DFT results

Gd(C<sub>2</sub>H<sub>3</sub>O<sub>2</sub>)<sub>2</sub>(HCO<sub>2</sub>)·2H<sub>2</sub>O in P2<sub>1</sub>/m, No. 11; an estimate of Ce³⁺'s light (PBEsol ΔSCF and a learned potential's force constants, scaled to measurement); estimated E<sub>em</sub> (Ce³⁺, 5d→4f) 3.23 eV